Calculated properties

crystal  space group  case  functional  atomic volume [Å^3/atom]  expt.
hexagonal InAl3Te4  P63mc  -  r²SCAN  34  -
monoclinic CuGeAsS  Cc  -  HSE06  20  -
rock-salt SnAs  Fm-3m  -  r2SCAN+rVV10  23  -
monoclinic MnNi5  C2/m  -  r²SCAN  11  -
rhombohedral Cs3Ir2O8  R-3m  -  r²SCAN  21  -
Hf3Se5  P31m  -  r2SCAN+rVV10  27  -
tetragonal Ta4Nb4Ru  I4/mmm  -  r2SCAN+rVV10  17  -
SrCa2P2  P-3m1  -  HSE06  29  -
monoclinic YAlSe3  Pm  -  rev-vdW-DF2  28  -
tetragonal CdSb2  I4122  -  r2SCAN+rVV10  31  -
orthorhombic Na7Sr8Mn8CuH48  Imm2  -  r²SCAN  11  -
Bi2(SeO3)2(SeO4)  C2/c  -  r2SCAN+rVV10  14  volume 14.59 Å³/atom (173 K, diffraction)
Ag2CdSiS4  I-42m  -  r2SCAN+rVV10  22  -
tetragonal MnPt6Sb  P4/mmm  -  r²SCAN  16  -
monoclinic Ag2Ga2SeS3  C2  -  r²SCAN  22  -
tetragonal MgBeSn2P4  I-4  -  r2SCAN+rVV10  22  -
tetragonal W5Si3  -  -  r²SCAN  14  -
triclinic Mg4Al3Os(HPO4)4(PO4)4·8H2O  P1  -  r²SCAN  10  -
orthorhombic perovskite CsCaI3  -  no spin  r2SCAN+rVV10  43  -
Ga4SnSb2Te  I-42m  -  HSE06+D3  28  -
triclinic Ge4Se3S  P-1  -  r2SCAN+rVV10  23  -
triclinic TcSi7O16  P1  -  r²SCAN  15  -
orthorhombic Ca3AsN  Pnma  -  r2SCANh  21  volume 21.59 Å³/atom (diffraction)
Pd2ZnSi  P21  -  r²SCAN  14  -